DFT results

anatase (TiO2), +1.6% biaxial strain in the (001) plane, other dimensions held by MS2 => theoretical smallest direct gap 2.755 eV [experiment: unstrained TiO2 (anatase, I41/amd): smallest direct gap 3.5 eV]
Sc2InGa2N5 (space group C2/m, no. 12) by HISS => theoretical smallest direct gap 3.966 eV
AlSnTe3 (space group P-31m, no. 162), +2% biaxial strain in the (0001) plane by r2SCAN+rVV10 => theoretical smallest direct gap 0.940 eV
Cs2AuCl (space group Fm-3m, no. 225) by EV93 => theoretical smallest direct gap 3.676 eV
KLiBeTe2 (space group P3m1, no. 156) by SCAN0 => theoretical smallest direct gap 3.302 eV
Zn6S5Se (space group Pmm2, no. 25) by HSE06 => theoretical smallest direct gap 2.906 eV
Ga2AlPAs2 (space group P3m1, no. 156) by evGW0@r2SCAN => theoretical smallest direct gap 2.244 eV
Na4H2O2BrCl (space group Pm), -3% uniaxial strain along [010] by HSE06 => theoretical smallest direct gap 4.685 eV, energy relative to the unstrained cell 2.819 meV/atom, uniaxial stress, positive in tension -1.880 GPa
KZrAsO5 (space group C2/c, no. 15) by HSE06 => theoretical smallest direct gap 4.968 eV
PtO2 (space group P63mc, no. 186), -1% biaxial strain in the (0001) plane by HLE16 => theoretical smallest direct gap 2.102 eV
ε-FeSi (space group P213, no. 198), +3% biaxial strain in the (001) plane, other dimensions held by HSE12 (remark: doubtful: the k-points may have missed a band edge, or a crossing of bands) => theoretical smallest direct gap 2.000 eV [experiment: unstrained FeSi (cubic FeSi (B20), P213): smallest direct gap 0.07 eV (single crystal, 7 K, spectroscopic ellipsometry)]
Ga2O3 (space group Pbcn, no. 60) by HSE06 => theoretical smallest direct gap 4.485 eV [experiment: Ga2O3 (β, C2/m): smallest direct gap 4.9 eV (ARPES)]
BeHgS2 (space group Cm, no. 8), -0.75% biaxial strain in the (001) plane by HSE06 => theoretical smallest direct gap 2.076 eV
SrMgC2O6 (space group R-3, no. 148) by HSE06 => theoretical smallest direct gap 7.255 eV
Ba2SrMgS4 (space group Cmmm) by GW (G0W0@r2SCAN) => theoretical smallest direct gap 3.715 eV
CsBr3 (space group R-3m, no. 166) by r2SCAN => theoretical smallest direct gap 2.509 eV